DFT results

orthorhombic perovskite SrPbO3 | hybrid DFT (HSE06) | theoretical minimum direct energy gap 1.38 eV; vs experiment: band gap 1.76 eV (optical)
hexagonal PrHS [P63/mmc, no. 194] | hybrid DFT (HSE06) (remark: 4f levels left out) | theoretical minimum direct energy gap 2.88 eV | theoretical E_gap with SO coupling 2.87 eV
alpha-Ga2O3 [R-3c, no. 167] | DFT (r2SCAN) | theoretical minimum direct energy gap 3.81 eV; vs experiment: smallest direct gap 5.3 eV (α (corundum))
orthorhombic TeO3 [Pnnm, no. 58] | r²SCAN+rVV10 | theoretical minimum direct energy gap 1.53 eV
orthorhombic Tl7CaCd12Te8F17 [Imm2, no. 44] | hybrid DFT (HSE06) | theoretical minimum direct energy gap 1.55 eV | theoretical E_gap with SO coupling 1.20 eV
triclinic Li7CuTe2O10 [P-1, no. 2] | DFT (r2SCAN) | theoretical minimum direct energy gap 1.18 eV
monoclinic Y2O2(O2) [P21/c, no. 14] | DFT (r2SCAN) | theoretical minimum direct energy gap 4.70 eV
tetragonal MgAl2Te2O10 [P42/mnm, no. 136] | hybrid DFT (HSE06) | theoretical minimum direct energy gap 3.34 eV
rhombohedral KPaN2 [R-3m, no. 166] | hybrid DFT (HSE06) | theoretical minimum direct energy gap 3.65 eV
monoclinic LaY2BiTa2O12 [P2/c, no. 13] | DFT-PBEsol | theoretical minimum direct energy gap 1.56 eV
tetragonal Na2TiMn2As2O2 [I4/mmm, no. 139] | DFT (r2SCAN) | theoretical minimum direct energy gap 0.45 eV
orthorhombic PbHfO4 [P21212, no. 18] | hybrid DFT (HSE06) | theoretical minimum direct energy gap 2.82 eV